Computed values

[HSE06 with independent particles] CsLa2CuSe4 in Cmcm: HSE06 high-frequency dielectric constant in the independent-particle approximation = 5.73, α at 248 nm based on the HSE06 electronic structure = 61.04 per μm
[r2SCAN+rVV10] BaAu₂SiS₄ in #23 (remark: with spin-orbit coupling): decomposition energy ΔEd (compound minus competing phases) = 41 meV/atom
[r2SCAN+U] Ni₂SiO₄ olivine: mean atomic volume = 10.2 A^3/atom; vs measured: volume = 10.10 Å³/atom (298 K, diffraction)
[r2SCAN+U+rVV10] zinc-blende CoO: shear modulus of elasticity = 35 GPa, E-modulus = 98 GPa; vs measured: CoO (cubic, Fm-3m): Young's modulus = 186 GPa (polycrystal, 293 K); CoO (rock salt, Fm-3m): shear modulus = 72.18 GPa (single crystal, 303 K, Hill average from single-crystal constants, ultrasonic pulse)
[r2SCAN] Sc₄BSe₃ in #65: ratio of the second-largest to the largest principal plasma energy = 0.94, planar-surface αs = 63 %, luminous transmittance in daylight (10 nm film) = 50 %, localized surface plasmon resonance quality factor −ε1/ε2 at 633 nm = 0.00, reflectance at 633 nm = 34 %, reflectance difference between polarizations at 633 nm = 8 points
[r2SCAN] UTiNb₂O₁₀ in #70: r2SCAN high-frequency relative permittivity = 4.99
[r2SCAN+U+rVV10] CaTi(BO3)2 in R-3: mean atomic volume = 10.4 A^3/atom
[r2SCAN+rVV10] BaCu₂O₂ in #141: calculated band gap = 1.56 eV